YScIn2N4 (space group C2/m) / PET-OMAD-S (machine-learned potential) / formation energy from the elements -0.9 eV per atom
HfMoC (space group P3m1), V_Hf^{0} defect, 27-atom simulation cell / DFT-PBE (remark: doubtful: the average over energy may be far from the value at the Fermi level itself, and can even change the other way) / DOS within ~0.4 eV of E_F 0.621 states/eV per atom
SrCaSn (space group Pnma) / MACE-MPA-0 (machine-learned potential) / cell volume per atom 35 Å^3/atom [lab value: volume = 35.12 Å³/atom (diffraction)]
fcc Ti, (110) surface, 11.5 Å slab / MEAM (force field) / E_surf 2.3 J/m2 [lab value: Ti (phase not stated): mean surface energy = 1.7 J/m² (high temperature, printed temperature unit doubtful)]
B2 FeCo, (110) surface, 4.0 Å slab / DFT (LDA) / vacuum work function 4.5 eV
VSiC2 (space group P63mc), neutral Si-on-C antisite (next to 3 Si and 1 V), 32-atom cell, from the pure elements / MACE-MPA-0 (machine-learned potential) / E_form 2.1 eV
NbWSe3S (space group Cm), sheet, 1 layer / DFT (LDA) / vacuum work function 5.7 eV
InGa2PSb2 (space group I-4m2) / DFT-PBEsol / cell volume per atom 27 Å^3/atom
LuF3 (space group P-3m1), (11-20) surface, 7.7 Å film / hybrid DFT (HSE06) / E_vac − E_CBM 1.6 eV
Ti2CN (space group R-3m), (11-20) surface, 9.1 Å slab / DFT-PBE / DOS within ~0.2 eV of E_F 0.471 states/eV per atom
α-CuInSe2, (110) surface, 8.3 Å slab / DFT (LDA) / E_vac − E_VBM 5.3 eV [lab value: CuInSe2 (I-42d): ionisation energy = 5.65 eV (single crystal, (011) face, photoelectron spectroscopy)]
GaAlN2 (space group R-3m), (11-20) surface, 7.3 Å slab / rSCAN (remark: doubtful: it includes the strain energy of another functional's geometry) / E_surf 2.8 J/m2
HfTiSi4 (space group P2/c) / DFT-PBE / unit cell dimension a 6.087 Å / b-axis lattice constant 4.936 Å / unit cell dimension c 6.087 Å
cubic InP (space group F-43m), (110) surface, 10.5 Å slab / DFT (r2SCAN) / calculated minimum vertical band gap 1.387 eV [lab value: bulk InP (cubic (-43m), F-43m): band gap = 1.35 eV]
Mg2Zn2SeTe3 (space group Pm), Sb_Te defect (site 3 of 3), (001) biaxial strain ε = +2% ({0001} in hexagonal indices), substitution fraction 1/12 / DFT-PBEsol / unit cell dimension a 7.520 Å / b-axis lattice constant 4.413 Å / unit cell dimension c 7.618 Å / average nearest-neighbor distance at the 4-coordinate dopant site 2.717 Å / per-atom volume change ΔV/V_0 0.359 %
HfTa2C3 (space group Immm), (010) surface, 4.5 Å slab / DFT-PBEsol / vacuum work function 3.2 eV
Mg2ZnO3 (space group Immm), (010) surface, 8.5 Å slab / rigid-ion Morse (force field) / E_surf 1.1 J/m2
PtCoSi4 (space group R-3m) / MACE-MPA-0 (machine-learned potential) / cell volume per atom 15 Å^3/atom
MgCN2 (space group C2/m) / PET-OMat-S (machine-learned potential) / cell volume per atom 11 Å^3/atom
PtPd2 (space group I4/mmm), (001) surface, 17.8 Å slab / DFT-PBEsol / vacuum work function 5.2 eV
Ba4Zr2SnPbO12 (space group I4/mmm) / DFT-PBE / cell volume per atom 15 Å^3/atom
Bi2Sb2Se3Te3 (space group Pm), sheet, 2 layers / PBEsol+D3 (remark: doubtful) / E_vac − E_VBM 5.6 eV
CaCdBr4 (space group P2/m), sheet, 1 layer / r2SCAN+D3(BJ)-ATM / E_vac − E_VBM 7.8 eV
CdGa2GeN4 (space group I-4), Ag_Cd defect, +1.5% biaxial strain in the (001) plane, 1/4 doping / DFT (r2SCAN) (remark: doubtful: it includes the strain energy of another functional's geometry) / substitution energy E_sub 2.3 eV
Ga3Al3As5Sb (space group P3m1), Se substituting for As (site 3 of 5), 1 in 15 / PBEsol0 (remark: doubtful) / net magnetic moment of the simulation cell (spin only) 0.499 μ_B / maximum spin magnetic moment on a single atom 0.017 μ_B
RuCuAl2 (space group P4/mmm) / DFT (r2SCAN) / formation energy from the elements -0.6 eV per atom
CsRb3Se6 (space group Cm) / DFT-PBEsol / calculated density 4.324 g cm⁻³ / mean NN distance 2.818 Å / unit cell dimension a 11.03 Å / b-axis lattice constant 7.697 Å / unit cell dimension c 7.809 Å / β (conventional cell) 90.71 deg
YTeF (space group P4/nmm), (100) surface, 12.2 Å slab / PBE0@PBE / calculated band gap 2.4 eV
CuCrS2 (space group R3m), Pd_Cu defect, 1 of 7 replaced / SevenNet-l3i5 (machine-learned potential) / substitution energy E_sub 0.3 eV
InAlGaN3 (space group Cc) / r2SCAN+D3(BJ) / average electron effective mass 0.21 m_0
TiPdSi2 (space group Pmn21) / DFT-PBE / DOS within ~0.2 eV of E_F 0.436 states/eV per atom
SnGe9 (space group Cm) / DFT-PBEsol / unit cell dimension a 7.065 Å / b-axis lattice constant 4.080 Å / unit cell dimension c 16.83 Å